DFT results

Calculations on N-site C (next to 3 Al and 1 Ga) in trigonal ordered Ga$_{0.5}$Al$_{0.5}$N [P3m1] (sublattice concentration 1/18) with r²SCAN yield a calculated largest energy gap near the Fermi level of 3.001 eV and a calculated occupied-unoccupied gap of 0.000 eV.
In the lab, K2PdBr4 (P4/mmm) shows an optical gap of 1.82 eV (single crystal, 8 K, optical absorption). With HSE03, we obtain for K2PdBr4 [P4/mmm] (remark: doubtful) a calculated largest energy gap near the Fermi level of 2.350 eV.
With GGA-PBE, we obtain for Cd-site Ga in monoclinic Mg$_{2}$Cd$_{2}$SeTe$_{3}$ [C2] (sublattice concentration 1/8) a calculated largest energy gap near the Fermi level of 1.110 eV and a calculated occupied-unoccupied gap of 0.000 eV.
Calculations on monoclinic Cs$_{6}$ZnSnS$_{6}$ [Cm] with GGA-PBEsol yield a calculated largest energy gap near the Fermi level of 1.948 eV and a calculated occupied-unoccupied gap of 1.948 eV.
In experiments on Hf0.5Ti0.5O2 (orthorhombic, Pbcn), the optical gap is 3.42 eV (nanostructure, nanocrystalline sputtered film, allowed indirect transition, optical transmission). With GGA-PBEsol, we obtain for Hf-site Zr in tetragonal ordered Hf$_{0.5}$Ti$_{0.5}$O$_{2}$ [P$\bar{4}$2$_{1}$m] (sublattice concentration 1/4) a calculated largest energy gap near the Fermi level of 2.326 eV and a calculated occupied-unoccupied gap of 2.326 eV.
Calculations on Si-site B in monoclinic GeSi$_{2}$O$_{6}$ [C2] (x_B = 12.5%) with GGA-PBE yield a calculated largest energy gap near the Fermi level of 4.296 eV and a calculated occupied-unoccupied gap of 0.141 eV.
Calculations on a neutral Se-on-Sn antisite in a sheet of SnSSe (biaxial strain ε$_{∥}$ = +2.4%, cell size 36 atoms) with HSE06 yield a calculated largest energy gap near the Fermi level of 1.883 eV and a calculated occupied-unoccupied gap of 1.883 eV.
Experimentally, Ga0.75Al0.25N (alloy) has an optical gap of 4.2 eV (film, nanostructure, 10 K, approximate absorption edge, waveguide layer in GaN quantum dot heterostructure, photoluminescence excitation). Calculations on Ga-site Sn in cubic ordered Ga$_{0.75}$Al$_{0.25}$N [P$\bar{4}$3m] (x_Sn = 8.33%) with GGA-PBEsol yield a calculated largest energy gap near the Fermi level of 1.865 eV and a calculated occupied-unoccupied gap of 0.000 eV.
Measurements on MgZnO2 (alloy, P63mc) find a band gap of 4.5 eV (film). Calculations on a neutral Mg vacancy (site 1 of 3) in MgZnO2 [P3m1] (48-atom cell) with r2SCAN+rVV10 (remark: doubtful: the moment doesn't fit the electron count, so bands are partly filled on this k-mesh) yield a calculated largest energy gap near the Fermi level of 2.805 eV and a calculated occupied-unoccupied gap of 0.000 eV.
Calculations on trigonal WMoSe$_{3}$Te [P3m1] with PBE+D3(BJ) yield a calculated largest energy gap near the Fermi level of 0.352 eV and a calculated occupied-unoccupied gap of 0.352 eV.
With HSE06@PBE, we obtain for a neutral O-site vacancy (next to 1 Si) in tetragonal Ba$_{6}$SiGeO$_{10}$ [I$\bar{4}$2m] (36-site supercell) a calculated largest energy gap near the Fermi level of 3.161 eV and a calculated occupied-unoccupied gap of 3.161 eV.
Experiment gives Mo0.5W0.5Se2 (monolayer, P63/mmc) an optical gap of 1.57 eV (monolayer, 300 K, photoluminescence). With HSE06@PBE, we obtain for a neutral W-on-Mo antisite in WMoSe4 [Pmmn] (24-atom cell) a calculated largest energy gap near the Fermi level of 1.329 eV and a calculated occupied-unoccupied gap of 1.329 eV.